[r2SCAN] delafossite AlAgO2 (R-3m), -0.75% uniaxial deformation along [11-20]: mean atomic volume = 11 A^3/atom [measured: unstrained AlAgO2 (P63/mmc): volume = 11.09 Å³/atom (diffraction)]
[r2SCAN] AgNa2TlO2 (I4/mmm): mean atomic volume = 17 A^3/atom
[PBEsol] Ga4N2PSb (Amm2): mean atomic volume = 17 A^3/atom
[PBEsol] YCaSe2 (R-3m): mean atomic volume = 24 A^3/atom
[PBEsol] Hg4PbS3Se2 (I4mm): mean atomic volume = 23 A^3/atom
[rVV10] C3H5N9 (P-1): mean atomic volume = 10 A^3/atom [measured: volume = 9.92 Å³/atom (150 K, diffraction)]
[AM05] B2 AlTi (Pm-3m): mean atomic volume = 16 A^3/atom
[r2SCAN] ScAg2O4 (I41/a), +1% biaxial strain in the (001) plane: mean atomic volume = 12 A^3/atom
[HSE06+D3(BJ)] VW2S5Te (P3m1): mean atomic volume = 18 A^3/atom
[PBEsol] Al2Cr3ZrC2 (P3m1): mean atomic volume = 12 A^3/atom
[optPBE-vdW] Ni6Hf7 (R-3m): mean atomic volume = 16 A^3/atom
[SevenNet-0 (machine-learned potential)] In2Ga3As2Bi3 (Imm2), -0.75% biaxial strain in the (001) plane: mean atomic volume = 31 A^3/atom